{"formula": "K₂BaTa₂O₇", "sg": "I4/mmm", "xc": "r2SCAN meta-GGA", "V/N [A^3/atom]": 14.7}
{"formula": "Na2S5", "sg": "R-3", "xc": "r2SCAN meta-GGA", "V/N [A^3/atom]": 28.2, "lab value": "Na2S5 (Pnma): volume = 23.19 Å³/atom (diffraction)"}
{"formula": "2H-cadmium iodide", "xc": "optB86b-vdW", "V/N [A^3/atom]": 35.8, "lab value": "CdI2 (P3m1): volume = 35.47 Å³/atom (diffraction)"}
{"formula": "Hg₃As₂O₆", "sg": "P312", "xc": "r2SCAN meta-GGA", "V/N [A^3/atom]": 14.9}
{"formula": "wolframite-type scandium tantalate", "xc": "r²SCAN+rVV10", "V/N [A^3/atom]": 11.6}
{"formula": "Li₂AuAl₃", "sg": "P3m1", "xc": "DFT (PBEsol)", "V/N [A^3/atom]": 15.6}
{"formula": "CuZn₂ScS₄", "sg": "R3m", "xc": "r2SCAN meta-GGA", "V/N [A^3/atom]": 19.2}
{"formula": "NaTe₂O₆", "sg": "P2", "xc": "r2SCAN meta-GGA", "V/N [A^3/atom]": 14.2}
{"formula": "CsPbPS₄", "sg": "Pnma", "xc": "r²SCAN+rVV10", "V/N [A^3/atom]": 27.6, "lab value": "volume = 28.09 Å³/atom (293 K, diffraction)"}
{"formula": "antifluorite beryllium carbide", "xc": "r2SCAN meta-GGA", "V/N [A^3/atom]": 6.7, "lab value": "volume = 6.77 Å³/atom (diffraction)"}
{"formula": "Ba₈Bi₂P₃I", "sg": "C2", "xc": "r²SCANh", "V/N [A^3/atom]": 38.9}
{"formula": "Rb₂Ge₂O₃", "sg": "R3̄m", "xc": "HSE06 hybrid DFT", "V/N [A^3/atom]": 21.0}
{"formula": "LuMgPdPt", "sg": "F4̄3m", "xc": "r2SCAN meta-GGA", "V/N [A^3/atom]": 17.9}
{"formula": "Sr7W4O19", "sg": "C2", "xc": "r2SCAN meta-GGA", "V/N [A^3/atom]": 13.2}
{"formula": "Li₇RhPbSi", "sg": "Amm2", "xc": "r2SCAN meta-GGA", "V/N [A^3/atom]": 16.1}
{"formula": "BiMg₂InO₆", "sg": "R3", "xc": "r2SCAN meta-GGA", "V/N [A^3/atom]": 11.8}